DFT results

Crystal & Space group & Case & measured & Method & Remark & Result \\
\hline
Pd2NiTe2 & Ibam & (010) surface, 5.6 Å film & - & r2SCAN+rVV10 & - & theoretical band gap 0.0 eV \\
PdSn & P6$_{3}$/mmc, #194 & - & PdSn (Pnma): volume = 18.74 Å³/atom (diffraction) & DFT-r2SCAN & - & cell volume per atom 20 Å³ per atom \\
(110) Ge$_{2}$C surface & I4$_{1}$/amd, #141 & film thickness 14.7 Å & - & r2SCAN+rVV10 & - & theoretical band gap 0.0 eV \\
Nb4MnFe5Al2 & Amm2 & - & - & DFT-r2SCAN & - & density ρ 7.601 g/cm3; mean NN distance 2.541 angstrom; lattice parameter along the a axis 8.081 angstrom; b-axis lattice constant 4.852 angstrom; cell length c 8.466 angstrom; average distance from Mn to its 12 nearest neighbors 2.656 angstrom \\
fergusonite LaNbO4 & C2/c & Pd substituting for Nb, 1 in 4 & - & DFT-r2SCAN & - & lattice parameter along the a axis 7.191 angstrom; b-axis lattice constant 11.40 angstrom; cell length c 5.134 angstrom; doped-site bond distance d$_{avg}$, averaged over the 4 nearest neighbours 1.940 angstrom; change in cell volume per atom -1.787 % \\
(110) VW$_{3}$Cr$_{4}$ surface & P4/mmm, #123 & film thickness 4.2 Å & - & DFT-r2SCAN & - & mean NN distance 2.389 angstrom; extent of the slab's atomic coordinates along the surface normal 2.046 angstrom; closest atom–atom distance 2.320 angstrom \\
(100) Ba$_{2}$HfS$_{2}$Se$_{2}$ surface & I4/mmm, #139 & film thickness 4.9 Å & - & DFT-HSE06 & - & surface energy per unit area 0.4 J/m^2 \\
TaRu & - & (010) film, ~10 Å thick, outermost Ru replaced by Co & - & HSE12s & doubtful & E$_{vac}$ − E$_{F}$ 5.0 eV \\
CsGaBiH & P3m1, #156 & - & - & DFT-r2SCAN & - & C44 13.45 GPa; Poisson's ratio (Voigt–Reuss–Hill average) 0.256; longitudinal wave speed c$_{L}$ in a polycrystal 2.704 km s⁻¹; transverse elastic wave velocity in the polycrystal 1.550 km s⁻¹; Debye temperature Θ$_{D}$ from the average sound velocity 164.8 K \\
(010) Mg$_{2}$HgS$_{3}$ surface & Fdd2, #43 & film thickness 12.1 Å & - & DFT-r2SCAN & - & ionization energy 6.5 eV \\
CuAu3In5Sn3 & Cm & - & - & DFT-HSE06 & - & density of states within about 0.4 eV of the Fermi energy 0.295 states/eV per atom; mixing energy relative to Au$_{4}$In$_{5}$Sn$_{3}$ and Cu$_{4}$In$_{5}$Sn$_{3}$ in the I$\bar{4}$2m structure 4.191 meV atom⁻¹ \\
ditungsten trinitride & P6$_{3}$/mmc, #194 & C dopant on a N site (3-fold site), 1 out of 24 & - & optB88-vdW & doubtful: it includes the strain energy of another functional's geometry & ΔE$_{sub}$ 2.4 eV \\
Cu$_{7}$Si & Fm$\bar{3}$m, #225 & neutral Cu vacancy (next to 12 Cu), 32-atom supercell, Si-rich conditions & - & DFT-PBEsol & - & formation energy 0.8 eV \\
Hf$_{5}$Te$_{4}$ & I4/m, #87 & Pt dopant on a Hf site (12-fold site), with 6.67% platinum & - & DFT-PBEsol & - & density of states within about 0.4 eV of the Fermi energy 0.548 states/eV per atom \\
Sc$_{4}$BiTe$_{2}$Se & P2/m, #10 & I dopant on a Se site, 1 out of 4 & - & DFT (LDA) & doubtful: it includes the strain energy of another functional's geometry & ΔE$_{sub}$ 1.6 eV \\
Ti$_{5}$C$_{2}$N$_{3}$ & Immm, #71 & - & - & DFT-r2SCAN & - & cell volume per atom 10 Å³ per atom \\